First-principles data

Task: estimate the PET-OMat-S (machine-learned potential) result for NbAs (niobium arsenide) (space group I4$_1$md).
Answer: volume 17.9 Å³ per atom
As measured, it has a volume of 17.39 Å³/atom (diffraction).

Q: What does r2SCAN give for beta-Ga2Se3 (space group Cc) (+1% uniaxial strain along [001])?
A: The volume is 25.3 Å³ per atom.
In the lab, unstrained Ga2Se3 (Cc) shows a volume of 24.56 Å³/atom (diffraction).

Q: What does PET-MAD-S 1.6 (machine-learned potential) give for HfTiZn4Al6 (space group I-42m)?
A: The volume is 16.7 Å³ per atom.

Q: What does r2SCAN give for Hf2Pd2GaBi (space group P-4m2)?
A: The volume is 20.6 Å³ per atom.

Q: What does r2SCAN give for IrTi$_2$WO$_8$ (space group Cmm2)?
A: The volume is 10.8 Å³ per atom.

Q: What does PET-OMat-S (machine-learned potential) give for IrLaSi (space group P2$_1$3) (at 2 GPa)?
A: The volume is 21.9 Å³ per atom.
When IrLaSi (P213) at ambient pressure is measured, the volume is 21.47 Å³/atom (diffraction).

Task: estimate the SevenNet-l3i5+D3(BJ) (machine-learned potential) result for Li2O (space group Pnma) (-1.5% biaxial strain in the (100) plane).
Answer: volume 7.0 Å³ per atom
Experimentally, unstrained Li2O (Fm-3m) has a volume of 8.23 Å³/atom (diffraction).

Task: estimate the BLYP result for CsRbOsO4 (space group I-4).
Answer: volume 28.8 Å³ per atom

Task: estimate the PBEsol result for V$_2$WTaGeSi (space group Pm).
Answer: volume 14.2 Å³ per atom

Q: What does rVV10 give for C$_3$H$_{12}$AlN (space group R3m)?
A: The volume is 9.2 Å³ per atom.

Q: What does PBEsol give for W$_3$TaC$_2$N$_2$ (space group Cm) (+0.8% uniaxial strain along [001])?
A: The volume is 10.4 Å³ per atom.

Task: estimate the MACE-MPA-0+D3(BJ) (machine-learned potential) result for K2NaGeOF5 (space group I4mm) (+0.75% biaxial strain in the (110) plane).
Answer: volume 14.5 Å³ per atom

Q: What does LDA give for Co5Al (space group P-62m) (+1% biaxial strain in the (0001) plane)?
A: The volume is 10.6 Å³ per atom.

Q: What does PET-OMat-S (machine-learned potential) give for Hf2RuPdP2 (space group P-4m2)?
A: The volume is 17.9 Å³ per atom.

Q: What does rVV10 give for C$_6$H$_4$ClNO$_2$ (space group P$\bar{1}$)?
A: The volume is 10.8 Å³ per atom.
Experimentally, it has a volume of 11.04 Å³/atom (90 K, diffraction).

Q: What does HSE06 give for Hg$_3$Cd$_3$SSe$_5$ (space group Cm)?
A: The volume is 28.7 Å³ per atom.

Task: estimate the r2SCAN result for NiAs-type barium oxide (space group P6$_3$/mmc).
Answer: volume 20.5 Å³ per atom

Task: estimate the PBEsol result for NiPt$_2$CoFe$_6$ (space group P4mm) (at 7.5 GPa).
Answer: volume 11.6 Å³ per atom

Q: What does LDA give for N (nitrogen) (space group C222$_1$) (at 1.5 GPa)?
A: The volume is 14.8 Å³ per atom.

Task: estimate the r2SCAN+D3(BJ)-ATM result for C4H12F4O2Se2Sn2 (space group P-1) (at 1 GPa).
Answer: volume 11.1 Å³ per atom

Q: What does HSE06+D3 give for SbAlCl$_6$ (space group C2/m)?
A: The volume is 32.3 Å³ per atom.

Q: What does PET-OMAD-S (machine-learned potential) give for B$_6$Sb (space group R$\bar{3}$m)?
A: The volume is 10.2 Å³ per atom.

Q: What does r2SCAN give for NiIr$_2$PtGe$_4$ (space group Pm)?
A: The volume is 15.4 Å³ per atom.

Task: estimate the HSE06+D3(BJ) result for C6H10N2O4 (space group Ibam).
Answer: volume 8.0 Å³ per atom
Experimentally, it has a volume of 8.17 Å³/atom (293 K, diffraction).